DFT results

compound  space group  case  functional  static dielectric constant ε_0  lab value
chalcopyrite P2SiZn  I-42d, no. 122  10 GPa  DFT-r2SCAN  11  P2SiZn (I-42d) at ambient pressure: static permittivity 11.52 (average over crystal directions)
AgFPbTe  P4/nmm, no. 129  6 GPa  DFT-PBEsol  37  -